Calculated properties

MgHgZn2Te4 [P-4m2], -2.25% uniaxial strain along [100] by DFT (r2SCAN) => atomic volume 31 Å3/atom
ordered Cd0.5Hg0.5Se0.5Te0.5 [P3m1, #156] by PET-OMat-S (machine-learned potential) => E_f -0.4 eV per atom
SiGe3O8 [C2], +1% uniaxial strain along [010] by DFT (r2SCAN) => a-axis lattice constant 7.028 Å, b-axis length 7.113 Å, c-axis length 7.014 Å, calculated density 3.542 g/cc, nearest-neighbor distance averaged over all atoms 1.694 Å, shortest O nearest-neighbour distance 1.622 Å
Mo3Ga [Pm-3n], on the lattice of Mn3Ga by DFT (PBEsol) => nearest-neighbor distance averaged over all atoms 2.296 Å, mean distance d_avg of the 14 nearest atoms from the Mo site 2.591 Å
Nb5TaN6 [Imm2, #44], -1% uniaxial strain along [001] by SevenNet-0 (machine-learned potential) => atomic volume 11 Å3/atom
orthorhombic nickel monogermanide, -2% biaxial strain in the (001) plane by DFT (PBEsol) => atomic volume 13 Å3/atom [experiment: unstrained NiGe (Pnma): volume 13.40 Å³/atom (diffraction)]
CrMn3Mg3O8 [C2/m, #12] by PBE+U => atomic volume 11 Å3/atom
HgCd2S3 [P3m1, #156], -1% biaxial strain in the (0001) plane by DFT (PBE) => (0001) out-of-plane strain 0.853 %
Au3La [P4/mmm] by DFT (PBEsol) => density of states within about 0.2 eV of the Fermi energy 0.461 states/eV per atom, mean Fermi velocity ⟨v_F⟩ 6.292 10⁵ m/s, Voigt–Reuss–Hill shear modulus 19.10 GPa, Young's modulus (Voigt–Reuss–Hill average) 54.04 GPa, c11 127.3 GPa, c12 92.35 GPa
ordered Sn0.25Ge0.625Si0.125 [R3m, #160], -3% biaxial strain in the (0001) plane by DFT (LDA) => density of states within about 0.2 eV of the Fermi energy 0.210 states/eV per atom
InGaSSe, sheet by DFT (PBEsol) (remark: doubtful) => IP 5.7 eV
ordered Hf0.5Zr0.5O2 [Pmmn, #59], +0.8% biaxial strain in the (001) plane by MACE-MPA-0 (machine-learned potential) => ΔE vs. the undeformed cell 2.440 meV/atom, direction-averaged in-plane stress σ_ip (positive for tension) 4.194 GPa
ordered Sc0.25In0.75N [Pm, #6] by PET-OMat-S (machine-learned potential) => E_f -0.4 eV per atom
Zr4S5TeSe2 [Cm] by DFT (PBEsol) => atomic volume 24 Å3/atom
MoAs2 [Pa-3] by WC (remark: doubtful: the run may have ended in a false, metastable or unconverged electronic or spin state) => density of states within about 0.4 eV of the Fermi energy 1.489 states/eV per atom, largest atomic spin magnetic moment 0.000 μ_B
HfYC4 [Pmmm, #47], +1% biaxial strain in the (001) plane by DFT (PBEsol) => atomic volume 10 Å3/atom
Zr2Ge2TeO [P4mm], at 5 GPa by TPSS => calculated energy band gap 0.0 eV
KBa3Ru2O9 [P63/mmc] by DFT (PBE) => bulk modulus B_0 47 GPa
AcN [P63mc], +0.75% biaxial strain in the (0001) plane by DFT (LDA) => atomic volume 24 Å3/atom
Hg2Cu10Sb4S13 [I-42m, #121], -2% biaxial strain in the (001) plane by DFT (PBEsol) => atomic volume 19 Å3/atom
Y2InGaO6 [P-6m2] by DFT (PBEsol) => calculated density 5.794 g/cc, nearest-neighbor distance averaged over all atoms 2.057 Å, a-axis lattice constant 3.584 Å, c-axis length 11.81 Å, mean distance d_avg of the 6 nearest atoms from the Y site 2.283 Å
PtCu4Co3 [P3m1, #156], +1.6% biaxial strain in the (0001) plane by DFT (PBEsol) => net magnetic moment μ 0.6 μB per atom
Pb3Zr2TiO9 [Amm2] by DFT (PBE) (remark: doubtful) => effective mass of electrons 1.34 m_0
Ga3AsSb2 [P3m1, #156] by DFT (PBE) => atomic volume 28 Å3/atom